According to DFT (PBE), a neutral copper-on-tellurium antisite defect in CuBiOTe (space group No. 129) (supercell of 32 atoms) has a near-Fermi-level density of states (DOS, window half-width ≈ 0.4 eV) of 0.212 states/eV per atom.
According to HSEsol, GeSb2Se2Te2 (space group R3m) has a computed lowest direct bandgap of 0.669 eV.
At the DFT-LDA level, a (010)-oriented surface of orthorhombic platinum silicide (space group No. 62) (d_slab = 3.6 Å) (remark: doubtful) shows a near-Fermi-level density of states (DOS, window half-width ≈ 0.4 eV) of 0.560 states/eV per atom.
At the rev-vdW-DF2 level, SnGeSSe (space group No. 31) shows an a of 3.946 Å, a b-axis length of 11.22 Å and a c of 4.347 Å.
At the LDA+SOC level, an atomically thin sheet of CdI2-type hafnium diselenide (3-layer stack) shows a computed lowest direct bandgap of 1.033 eV. Measurements on bulk HfSe2 (1T, P-3m1) find a smallest direct gap of 2.02 eV (reflectivity).
According to DFT (PBE), Zn2CdSb2P4 (space group No. 111) has an a of 6.008 Å and a c of 6.236 Å.
At the r2SCAN meta-GGA level, Ge5C3 (space group No. 215) shows a computed gap between the highest occupied and lowest unoccupied levels of 0.000 eV.
According to MACE-MPA-0 (machine-learned potential), a (110)-oriented surface of zinc-blende boron nitride (d_slab = 11.5 Å) has a surface energy of 2.87 J m⁻².
At the DFT (PBEsol) level, a slab model of the (001) surface of MgS (magnesium sulfide) (~10 Å thick, outermost Mg replaced by Ca) shows a conduction band minimum below the vacuum level of 2.06 eV.
At the DFT (PBE) level, a (110)-oriented surface of TiMoRe2 (space group No. 225) (d_slab = 11.0 Å) shows a surface energy of 3.03 J m⁻².
According to DFT (PBE), a (100)-oriented surface of Sr2HfRuO6 (space group No. 87) (d_slab = 8.5 Å) has a surface energy of 1.15 J m⁻².
At the r2SCAN meta-GGA level, an arsenic dopant on a sulfur site in spinel CuTi2S4 (space group No. 227) (dopant: As, 12.5%) (remark: doubtful) shows a near-Fermi-level density of states (DOS, window half-width ≈ 0.4 eV) of 0.345 states/eV per atom.
At the vdW-DF2 level, a neutral sulfur-on-selenium antisite defect (next to 2 Sn and 1 Ta) in TaSnS2Se2 (space group No. 6) (24-atom simulation cell, with respect to the elemental phases) (remark: doubtful: it includes the strain energy of another functional's geometry) shows an E_f of -0.73 eV.
According to DFT (PBEsol), a neutral mercury-on-cadmium antisite defect (site 3 of 3) in Cd3HgS4 (space group No. 156) (supercell of 32 atoms) has a mean outward displacement of first-shell atoms from the defect site of 0.019 Å and a maximum host-atom displacement of 0.029 Å.
According to DFT (PBEsol), the (110) surface of CrTiN2 (space group P4/mmm) (8.3 Å film) has a total magnetic moment per atom of 0.66 μB/atom.
According to DFT (PBEsol), W2PN3 (space group No. 8) has a direction-averaged hole mass mh (harmonic mean) of 0.494 m_e, a G_VRH of 162.9 GPa, a VRH-averaged elastic modulus E of 413.7 GPa, a frequency of the highest optical mode at Γ in the computed cell of 1046 cm^-1, an excess enthalpy over a mechanical mixture of P-6m2 WN2 and P-6m2 WP2 of 134.4 meV/atom and an isotropic Poisson ratio (VRH) of 0.270.
At the DFT (PBEsol) level, a (010)-oriented surface of In3PAsSb (space group No. 44) (d_slab = 8.7 Å) shows a mean nearest-neighbor separation of 2.612 Å, a slab thickness between the outermost nuclei of 7.258 Å and a min. internuclear distance of 2.511 Å.
At the DFT (PBE) level, a (110)-oriented surface of zinc-blende copper(I) bromide (d_slab = 8.1 Å) (remark: doubtful: this method may have relaxed the cell to another structure than the given one) shows an E_vac − E_VBM of 5.11 eV.
At the PBE+D3(BJ) level, a (11-20)-oriented surface of ZnSnN2 (zinc tin nitride) (space group No. 160) (d_slab = 6.8 Å) (remark: doubtful: it includes the strain energy of another functional's geometry) shows a surface energy of 1.46 J m⁻².
At the r2SCAN meta-GGA level, Sr2ZrMnO6 (space group P4/mmm) (remark: not the ground state) shows a total magnetic moment per atom of 0.30 μB/atom.
According to rev-vdW-DF2, a neutral vacant tungsten site in NbWS2Te2 (space group No. 187) (24-atom simulation cell, with respect to the elemental phases) (remark: doubtful: it includes the strain energy of another functional's geometry) has an E_f of 1.43 eV.
At the DFT (PBE) level, a (010)-oriented surface of Ni2GeSi (space group No. 11) (d_slab = 6.8 Å) shows a surface energy of 1.59 J m⁻².
According to HSE06@PBE, Ga2TeSe (space group No. 164) has a computed lowest direct bandgap of 0.897 eV. When GaTe0.5Se0.5 (alloy, monoclinic, C2/m) is measured, the band gap is 1.8 eV (nanostructure, photoluminescence).
According to r2SCAN+D4+SOC, a sheet of SrFI (space group P4/nmm) (2 layers) has a conduction band minimum below the vacuum level of 1.99 eV.